Crystal	Space group	Method	Cell volume per atom [Å^3/atom]	experimental value
rock-salt SrSe	Fm-3m	r2SCAN+D3(BJ)	30.3	volume 30.23 Å³/atom (diffraction)
YSc3In2N6	P2/m	DFT (PBEsol)	12.2	-